Simulation summary

barium copper thallium oxide Ba2CuTlO5 [P4/mmm] by PBE (remark: doubtful) => DOS near EF (about ±0.2 eV) 0.652 states/eV per atom
alpha-manganese(II) telluride, ε_biax = +2.4% in the (0001) plane by LDA => cell volume per atom 18.8 A^3/atom [experiment: unstrained MnTe (P63/mmc): volume 25.20 Å³/atom (diffraction)]
calcium indium germanide CaInGe [P-62m] by PBEsol => cell volume per atom 23.9 A^3/atom
tungsten palladium germanide WPdGe [P4/nmm] by rev-vdW-DF2 => formation enthalpy 0.08 eV/atom
corundum-type indium sulphide, (0001) in-plane biaxial strain of +2.4%, no out-of-plane cell relaxation by r2SCAN => computed VBM–CBM gap 0.46 eV [experiment: unstrained In2S3 (I41/amd): band gap 2.1 eV]
lithium copper hydride LiCuH2 [R-3m], R-3m symmetry prior to optimization by PBE => mass per unit volume 3.370 g/cm3, average nearest-neighbor distance 1.627 Å, unit cell dimension a 2.933 Å, lattice constant c 14.38 Å, minimum pair distance r_min around Cu sites 1.536 Å
zirconium titanium nitride Zr4TiN5 [R-3m], ε_biax = +0.5% in the (0001) plane by PET-OMat-S (machine-learned potential) => total energy per atom referenced to zero strain 0.729 meV per atom, mean biaxial stress (tension positive) 1.995 GPa
barium strontium titanium oxide Ba2SrTi3O9 [P4mm], (001) in-plane biaxial strain of -2.4%, no out-of-plane cell relaxation by PET-OMat-S (machine-learned potential) => total energy per atom referenced to zero strain 18.93 meV per atom, mean biaxial stress (tension positive) -10.29 GPa
magnesium zinc oxide MgZnO2 [P3m1], -3% uniaxial strain parallel to [11-20] by PBEsol => cell volume per atom 11.7 A^3/atom
B2TaNbO8 [I-4m2], -1% uniaxial strain parallel to [110] by MACE-MPA-0 (machine-learned potential) => total energy per atom referenced to zero strain 0.603 meV per atom, uniaxial stress (tension positive) -2.123 GPa
Ge5Sn7 [Pmm2] by PET-OMAD-S (machine-learned potential) => formation enthalpy 0.04 eV/atom
lithium calcium nitride LiCaN [Pnma] by HSE06@PBE => computed smallest valence-to-conduction band gap at the same k-point 2.548 eV
Ba3V2Ge4O14 [C2] by PBE+U => unit cell dimension a 15.13 Å, lattice constant b 8.332 Å, lattice constant c 5.434 Å, interaxial angle β in the conventional cell 92.00 degrees
intermetallic LuYZrTa [Pmm2] by SevenNet-l3i5 (machine-learned potential) => G_Hill 22.51 GPa, E_Hill 61.88 GPa, polycrystalline Poisson's ratio ν (Hill average) 0.374, vL (polycrystal) 3.537 km/s, transverse elastic wave velocity in the polycrystal 1.584 km/s, Debye temperature ΘD from the average sound velocity 182.4 K
aluminium niobate [P-4m2] by revPBE (remark: doubtful) => hole effective mass (harmonic mean over directions) 1.069 m_0
ScInN2 [R-3m] by PBEsol (remark: without LO-TO splitting) => highest phonon wavenumber at q = 0 (without LO–TO splitting) 580 1/cm